First-principles data

Al2Ge2O7 (C2/c)
functional: r2SCAN
modulus of rigidity: 67 GPa
Young modulus: 171 GPa

CaV3O7 (Pnma)
functional: r²SCAN+U
modulus of rigidity: 39 GPa
Young modulus: 96 GPa

Co6PdPt (Fm-3m, no. 225)
functional: PBEsol
modulus of rigidity: 113 GPa
Young modulus: 292 GPa

Li7V5S12 (P-1, no. 2)
functional: r2SCAN
modulus of rigidity: 39 GPa
Young modulus: 97 GPa

CuS2 (copper disulfide) (C2/m, no. 12)
functional: r²SCAN+rVV10
modulus of rigidity: 31 GPa
Young modulus: 84 GPa

tongbaite (chrome carbide), without spin polarization
functional: r2SCAN
modulus of rigidity: 185 GPa
Young modulus: 471 GPa
experimental value: Cr3C2 (Pnma): shear modulus = 182 GPa (polycrystal, ultrasonic interferometry), Young's modulus = 372.65 GPa (293 K)

BeB2O4 (Pmn21, no. 31)
functional: r2SCAN
modulus of rigidity: 157 GPa
Young modulus: 377 GPa

Mn9Co16Si7 (Fm-3m)
functional: r2SCAN
modulus of rigidity: 129 GPa
Young modulus: 327 GPa

Nb2CrZnB4 (Pmmm, no. 47)
functional: r2SCAN
modulus of rigidity: 140.7 GPa
Young modulus: 345 GPa

RbLi(NO3)2 (P212121, no. 19)
functional: r2SCAN
modulus of rigidity: 8 GPa
Young modulus: 19 GPa

MgV3O8 (P21/c, no. 14)
functional: r²SCAN+U
modulus of rigidity: 46 GPa
Young modulus: 120 GPa

BeSi2O5 (Aem2, no. 39)
functional: r²SCAN+rVV10
modulus of rigidity: 49 GPa
Young modulus: 120 GPa

CuFeSc2O5 (P-6m2, no. 187)
functional: r²SCAN+U+rVV10
modulus of rigidity: 52 GPa
Young modulus: 142 GPa

NaBaAlTeO6 (F-43m, no. 216)
functional: r2SCAN
modulus of rigidity: 101 GPa
Young modulus: 252 GPa

Ni4Fe2O11 (R3m)
functional: r²SCAN+U
modulus of rigidity: 59 GPa
Young modulus: 156 GPa

V3Ni2Si (Fd-3m)
functional: r2SCAN
modulus of rigidity: 110 GPa
Young modulus: 278 GPa

LuFeAl2 (Cmcm, no. 63)
functional: PBEsol
modulus of rigidity: 44 GPa
Young modulus: 114 GPa

Sc2Fe9Ga4Si2 (R-3m, no. 166)
functional: r2SCAN
modulus of rigidity: 63 GPa
Young modulus: 164 GPa

La2Th2Pu (R-3m)
functional: r²SCAN+rVV10
modulus of rigidity: 28.5 GPa
Young modulus: 66.4 GPa

V3CoNi2Si3 (Amm2)
functional: r2SCAN
modulus of rigidity: 126 GPa
Young modulus: 310 GPa

Fe3Co4Al (P4/mbm, no. 127)
functional: r2SCAN
modulus of rigidity: 121 GPa
Young modulus: 304 GPa

MnRu3 (P63/mmc)
functional: r2SCAN
modulus of rigidity: 132 GPa
Young modulus: 333 GPa

Mg5VO6 (P-3m1, no. 164)
functional: r²SCAN+U
modulus of rigidity: 130 GPa
Young modulus: 311 GPa

ThCo2Si2 (I4/mmm)
functional: r2SCAN
modulus of rigidity: 92 GPa
Young modulus: 231 GPa